When hexagonal Ba3IrSi3N3 (space group P63/m, #176) is calculated with r²SCAN, the magnetic moment is 0.00 Bohr magnetons per atom.
We ran r²SCAN on rhombohedral ordered Rb0.5K1.5S (space group R3m, #160) and found that its volume is 35.4 Å3/atom.
We ran BEEF-vdW on CrB-type NbB and found that its magnetic moment is 0.00 Bohr magnetons per atom.
When orthorhombic CeNiB4 (space group Cmmm, #65) is calculated with r²SCAN, the ΔEf is -0.49 eV per atom.
When orthorhombic FeO(OH) (space group Pca21, #29) is calculated with r²SCAN+rVV10, the compression modulus is 166 GPa. As measured, FeO(OH) (goethite, Pnma) has a bulk modulus of 126 GPa (298 K, second-order Birch-Murnaghan fit, K' fixed at 4, diamond anvil cell XRD).
When rhombohedral FeCr3S6 (space group R3, #146) (element: Fe) is calculated with r²SCAN+U+V (U and V by linear response), the maximum local magnetic moment (r2SCAN+U+V) is 3.75 μ_B.
We ran GGA-PBE on orthorhombic RuGa2 (space group Fddd, #70) and found that its magnetic moment is 0.00 Bohr magnetons per atom.
When orthorhombic CaCO3 (space group Pna21, #33) is calculated with r²SCAN, the volume is 12.0 Å3/atom. Measurements on CaCO3 (R-3c) find a volume of 12.26 Å³/atom (diffraction).